Calculated properties

Al$_{2}$BP$_{3}$ (space group C222$_{1}$) (C2 ordering) was studied in DFT (r2SCAN), where its computed band gap equals 1.28 eV. Within PET-OMAD-S+D3(BJ) (machine-learned potential), RbCd$_{2}$AsSe (space group I$\bar{4}$m2) is found to have a lowest optical-branch frequency at the BZ center (negative for an imaginary mode) of -30.82 cm⁻¹. Y$_{2}$Mg$_{3}$Ag$_{5}$ (space group Amm2) was studied in DFT (PBEsol), where its average DOS within approximately ±0.2 eV of the Fermi level equals 0.688 states/eV per atom. Within HSE06@PBE, SnGeSb4Te8 (space group P2/m) (+0.75% uniaxial strain along [100]) is found to have a computed smallest valence-to-conduction band gap at the same k-point of 0.332 eV. TiReS$_{4}$ (space group P$\bar{6}$m2) (pressurized to 2 GPa) was studied in PBE+D3(BJ), where its computed band gap equals 0.00 eV. Cd$_{2}$ZrHfO$_{6}$ (space group P4/mmm) was studied in MACE-MPA-0 (machine-learned potential), where its lowest optical-branch frequency at the BZ center (negative for an imaginary mode) equals -192.5 cm⁻¹. wurtzite gallium arsenide (+1.5% [0001] uniaxial strain) was studied in bond-order (force field), where its strain energy equals 1.865 meV/atom and its σ (uniaxial, tension positive) equals 1.765 GPa. In$_{3}$Ga$_{5}$Sb$_{8}$ (space group Pm) (+0.5% [001] uniaxial strain) was studied in DFT (PBE), where its atomic volume equals 32.5 Å3/atom. Ga$_{3}$AlO$_{6}$ (space group R3) (+2% (0001) biaxial strain) was studied in DFT (PBE), where its strain energy equals 10.25 meV/atom and its direction-averaged in-plane stress σ$_{ip}$ (positive for tension) equals 8.751 GPa. Experimentally, Pb (Fm-3m) has a plasma energy of 7.36 eV (Drude fit by eye to infrared optical constants). face-centered cubic lead was studied in optB86b-vdW, where its average v$_{F}$ equals 13.86 10⁵ m/s, its isotropically averaged Drude plasma energy equals 9.235 eV and its direction-averaged ρλ equals 8.218 10⁻¹⁶ Ω m². Sr2HfSnO6 (space group Fm-3m) was studied in MACE-MPA-0 (machine-learned potential), where its lowest optical-branch frequency at the BZ center (negative for an imaginary mode) equals -160.1 cm⁻¹. Within GFN1-xTB (tight binding), GaAlP$_{2}$ (space group P$\bar{4}$m2) (+1% (001) biaxial strain) is found to have a strain energy of 1.433 meV/atom and a direction-averaged in-plane stress σ$_{ip}$ (positive for tension) of 1.023 GPa. Within DFT (PBEsol), trititanium aluminide (Ti$_{3}$Al) (space group P6$_{3}$/mmc) (-2.25% (0001) biaxial strain) is found to have a perpendicular strain ε$_{⊥}$ along the (0001) normal of 1.237 %. Ga$_{3}$AsSb$_{2}$ (space group Imm2) (using the In$_{3}$AsSb$_{2}$ cell parameters) was studied in DFT (PBEsol) (remark: without LO-TO splitting), where its highest Γ-point phonon frequency equals 191 cm⁻¹. AlInO$_{3}$ (space group R3c) (-4.5% [11$\bar{2}$0] uniaxial strain) was studied in HSE06@PBE, where its computed smallest valence-to-conduction band gap at the same k-point equals 4.315 eV. Ni$_{9}$Al$_{3}$C (space group P4/mmm) (pressurized to 9 GPa) was studied in MACE-MPA-0 (machine-learned potential), where its atomic volume equals 10.6 Å3/atom. A two-dimensional crystal of Nb$_{2}$MoReSeS$_{7}$ was studied in DFT (PBEsol), where its average DOS within approximately ±0.2 eV of the Fermi level equals 0.330 states/eV per atom. Co$_{5}$CuSn$_{6}$ (space group P$\bar{3}$m1) was studied in PET-OMat-S (machine-learned potential) (remark: without LO-TO splitting), where its highest Γ-point phonon frequency equals 210 cm⁻¹. Within DFT (PBE), CoPtPdNi (space group Pm) (+0.5% (001) biaxial strain) is found to have an average DOS within approximately ±0.2 eV of the Fermi level of 1.234 states/eV per atom, a spin polarisation near the Fermi level of -67.78 % and a highest spin magnetic moment among all atomic sites of 1.919 μB. Within RPBE, TaMo$_{7}$ (space group C2/m) is found to have an average DOS within approximately ±0.2 eV of the Fermi level of 0.560 states/eV per atom. NbIrAl$_{2}$ (space group I$\bar{4}$m2) was studied in DFT (PBEsol), where its heat of formation equals -0.47 eV/atom. Zr2Ni2GeSi (space group Pmn21) was studied in DFT (PBE) (remark: doubtful: the average over energy may be far from the value at the Fermi level itself, and can even change the other way), where its average DOS within approximately ±0.4 eV of the Fermi level equals 0.470 states/eV per atom. RbTiSSe (space group Pmm2) (on the lattice of KTiSSe) was studied in DFT-LDA, where its net spin moment equals 0.19 μB/atom. Within PET-OMat-S (machine-learned potential), ThCoAl$_{4}$ (space group Cmcm) is found to have a bulk modulus B of 100 GPa. Within DFT (PBEsol), Zr$_{2}$SiGeO$_{8}$ (space group Imm2) is found to have a heat of formation of -2.74 eV/atom. Within PBE+U, LiCrVO$_{5}$ (space group Pmn2$_{1}$) is found to have a highest spin magnetic moment among all atomic sites of 2.020 μB. Within DFT (PBE), NaP$_{2}$BiSe$_{6}$ (space group P2$_{1}$) (-0.5% (001) biaxial strain) is found to have a distance from Bi to its farthest first-shell neighbor of 3.177 Å and a perpendicular strain ε$_{⊥}$ along the (001) normal of 0.472 %. In experiments on unstrained C (diamond, Fd-3m), the smallest direct gap is 7.02 eV (single crystal, 295 K, reflectance). cubic diamond (carbon) (+2% (001) biaxial strain) was studied in DFT (r2SCAN), where its computed smallest valence-to-conduction band gap at the same k-point equals 5.298 eV. Within DFT-LDA, Hf$_{2}$CN (space group C2) (+2.25% (001) biaxial strain) is found to have an average DOS within approximately ±0.4 eV of the Fermi level of 0.242 states/eV per atom. Within RPBE, a two-dimensional crystal of rhenium ditelluride (ReTe$_{2}$) is found to have a work function φ of 3.82 eV. In the lab, unstrained PbCl2 (Pnma) shows an electronic permittivity of 4.5 (square of refractive index) and a refractive index of 2.199 (298 K). cotunnite (PbCl2) (space group Pnma) (-0.8% uniaxial strain along [100]) was studied in DFT (PBEsol), where its lowest optical-branch frequency at the BZ center (negative for an imaginary mode) equals 24.32 cm⁻¹, its mean high-frequency relative permittivity equals 5.213 and its static refractive index n(0) averaged over directions equals 2.283. PbGe$_{2}$Se$_{3}$ (space group P$\bar{3}$m1) was studied in PW91 (remark: doubtful: it includes the strain energy of another functional's geometry), where its heat of formation equals -0.32 eV/atom.